First-principles data

S$_{4}$Te$_{2}$Zr$_{3}$ (space group P3m1) / r2SCAN+D3(BJ) / atomic volume 25 Å^3/atom
CsZnP (space group P-6m2) / r2SCAN0+SOC / atomic volume 28 Å^3/atom
Ir$_{3}$Zn$_{4}$ (space group R-3m) / OFR2 / atomic volume 15 Å^3/atom
cubic calcium metasilicate perovskite / hybrid DFT (HSE06) / atomic volume 9 Å^3/atom; vs lab value: CaSiO3 (P-1): volume 12.18 Å³/atom (diffraction)
SbNO (space group I212121) / hybrid DFT (HSE06) / atomic volume 21 Å^3/atom
Al$_{6}$CuMo$_{2}$Ni (space group Amm2) / PET-OMat-S (machine-learned potential) / atomic volume 14 Å^3/atom
Ir$_{4}$Ni$_{3}$V (space group I4/mmm) / hybrid DFT (HSE06) / atomic volume 13 Å^3/atom
LaCuAuSn2 (space group I-4m2) / PET-OMAD-S (machine-learned potential) / atomic volume 23 Å^3/atom
HfLa$_{2}$O$_{6}$Sr (space group R-3) / LAK / atomic volume 16 Å^3/atom
CoNi$_{9}$Pd$_{2}$ (space group I4/mmm), I4/mmm order with 56% unlike pairs / EAM (force field) / atomic volume 12 Å^3/atom
SSe$_{9}$Sn$_{3}$Ta$_{2}$ (space group P3m1) / rev-vdW-DF2 / atomic volume 24 Å^3/atom
Li$_{3}$N (lithium nitride) (space group P6/mmm) / DFT (PBEsol) / atomic volume 11 Å^3/atom; vs lab value: volume 11.36 Å³/atom (diffraction)
CoPtSi$_{2}$Sr$_{2}$ (space group P-4m2) / DFT-LDA / atomic volume 22 Å^3/atom
MnB$_{4}$ (manganese tetraboride) (space group Immm), +1.5% biaxial strain in the (001) plane / DFT (PBEsol) / atomic volume 7 Å^3/atom; vs lab value: unstrained MnB4 (C2/m): volume 7.33 Å³/atom (diffraction)
AlCu$_{4}$Ni$_{2}$ (space group R3m) / EAM (force field) / atomic volume 12 Å^3/atom
As$_{3}$PSi$_{2}$Zn$_{2}$ (space group C2) / N12 / atomic volume 20 Å^3/atom
Ag$_{3}$S$_{3}$TaTe (space group R3m) / DFT (r2SCAN) / atomic volume 29 Å^3/atom
Si$_{7}$Sn (space group P-4m2) / DFT (PBEsol) / atomic volume 22 Å^3/atom
orthorhombic cesium lead bromide / MACE-MPA-0 (machine-learned potential) / atomic volume 41 Å^3/atom; vs lab value: volume 39.66 Å³/atom (293 K, diffraction)
Au$_{4}$Hf$_{2}$Pd$_{3}$ (space group C2/m), +2.4% uniaxial strain along [010] / DFT (PBEsol) / atomic volume 17 Å^3/atom
AlCaGaNi$_{5}$ (space group Cmcm) / DFT (PBEsol) / atomic volume 13 Å^3/atom
BiSSc$_{2}$ (space group R-3m) / DFT (r2SCAN) / atomic volume 22 Å^3/atom
beta-tetrathiafulvalene (C$_{6}$H$_{4}$S$_{4}$) / PET-OMat-S+D3(BJ) (machine-learned potential) / atomic volume 14 Å^3/atom; vs lab value: volume 14.46 Å³/atom (100 K, diffraction)
CuTa (space group Pm-3m) / MS2 / atomic volume 15 Å^3/atom
MgCdSe2 (space group P-4m2) / SevenNet-0 (machine-learned potential) / atomic volume 28 Å^3/atom
C$_{16}$H$_{4}$Cl$_{4}$N$_{4}$ (space group P-1) / CHGNet 0.3.0+D3(BJ) (machine-learned potential) / atomic volume 12 Å^3/atom; vs lab value: volume 12.89 Å³/atom (296 K, diffraction)
MoPtS$_{6}$V (space group Cm), at 1 GPa / r2SCAN+rVV10 / atomic volume 17 Å^3/atom
Co$_{4}$Fe$_{3}$Ni (space group P-4m2), at 12 GPa / DFT (r2SCAN) / atomic volume 11 Å^3/atom
A15 Cr$_{3}$Rh / SevenNet-l3i5 (machine-learned potential) / atomic volume 12 Å^3/atom
CuNaTe$_{3}$Zr (space group Cmcm) / SevenNet-0 (machine-learned potential) / atomic volume 27 Å^3/atom
Sn4GeTe5 (space group I4/mmm), +1.5% uniaxial strain along [001] / DFT (PBEsol) / atomic volume 31 Å^3/atom
Co$_{3}$FeIn$_{4}$Ti$_{8}$ (space group P1) / DFT (PBEsol) / atomic volume 16 Å^3/atom